Simulation summary

- VIr3 (I4/mmm): DFT (LDA) theoretical energy gap 0.00 eV
- Cu2NiSe3 (P-6m2), P = 4.5 GPa: DFT-HSE06 theoretical energy gap 0.00 eV
- ordered Sc0.5Al0.5NO4 (C2), using the GaAlN2O8 cell parameters: DFT-PBE theoretical energy gap 3.91 eV
- Sc2GaN3 (P-3m1): GW (G₀W₀@PBE) theoretical energy gap 1.80 eV
- ordered Ta1.5Nb0.5O5 (Pm): PBE0 theoretical energy gap 4.18 eV
- Sb2Te3, atomically thin sheet: DFT-PBE theoretical energy gap 0.66 eV
- GeSi3O8 (C2/m): HSE06@PBE theoretical energy gap 5.54 eV
- Ta2Si2CGe3 (Cmm2): DFT-r2SCAN theoretical energy gap 0.00 eV
- CrMnTe2 (Imm2): DFT (LDA) theoretical energy gap 0.00 eV
- Tl2SbBi (P4/mmm), under uniaxial strain of +2% in the [001] direction: DFT (LDA) theoretical energy gap 0.00 eV
- In4N3As (Amm2), under biaxial strain of +1% in the (010) plane: LAK theoretical energy gap 0.00 eV
- ordered In0.25Ga0.75N (Pm), +2% [010] uniaxial strain, lateral dimensions fixed: HSE06@PBE theoretical energy gap 1.88 eV [experiment: In0.25Ga0.75N (alloy, P63mc): band gap 2.55 eV (film, 105 nm, 295 K, optical transmission)]